First-principles data

monoclinic Mn2 O4 V1 (space group C2/m) / HSE06 (remark: not the ground state) / mean atomic volume: 12.1 Å³ per atom
monoclinic LaYO<sub>3</sub> (lanthanum yttrium oxide) (space group P2<sub>1</sub>/m) / MACE-MPA-0 (machine-learned potential) / mean atomic volume: 19.0 Å³ per atom
orthorhombic Au1 In1 Ni1 (space group Imma), +3% [010] uniaxial strain / HISS+SOC / mean atomic volume: 18.2 Å³ per atom
cubic Ag1 Co1 Ga1 Zn1 (space group F-43m) / r2SCAN / mean atomic volume: 14.1 Å³ per atom
AgBSe2 (space group Cc), at 4 GPa / PBEsol / mean atomic volume: 18.5 Å³ per atom
Hg4SSe2Te (space group I-42m) / PBEsol / mean atomic volume: 29.2 Å³ per atom
Ta3Ga (space group Pm-3n) / MS-B86bl / mean atomic volume: 17.0 Å³ per atom
rhombohedral Hf1 Hg1 N2 (space group R-3m) / r2SCAN / mean atomic volume: 15.0 Å³ per atom
orthorhombic Ba2 H2 Se1 (space group Fmmm) / SevenNet-0 (machine-learned potential) / mean atomic volume: 25.4 Å³ per atom
tetragonal Au3 Li1 (space group P4/mmm) / HSE06 / mean atomic volume: 16.4 Å³ per atom; vs lab value: Au3 Li1 (Pm-3m): volume 15.68 Å³/atom (diffraction)
Cd3ZnTe4 (space group P3m1) / PBEsol / mean atomic volume: 32.6 Å³ per atom
tetragonal Ga1 In4 Sb5 (space group I-4) / r2SCAN+D3(BJ) / mean atomic volume: 33.3 Å³ per atom
rhombohedral H6 K2 O6 Pb1 (space group R-3) / PBEsol (remark: doubtful: it relaxed to a cell whose proportions differ from the given one's by over 8%) / mean atomic volume: 10.8 Å³ per atom
tetragonal Al1 In2 Sc1 (space group P4/mmm) / vdW-DF2 / mean atomic volume: 23.2 Å³ per atom
monoclinic Ag2 Ni1 O4 Pt1 (space group P2/m), +1.5% [010] uniaxial strain / BEEF-vdW / mean atomic volume: 13.7 Å³ per atom
TaNbRu4Rh2 (space group P4/mmm) / r2SCAN / mean atomic volume: 14.5 Å³ per atom